Calculated properties

When TmPO4 [I41/amd] is calculated with revPBE+D3, the bulk modulus B_0 is 152 GPa. Measurements on it find a bulk modulus of 144 GPa (zircon, 300 K, high-pressure XRD).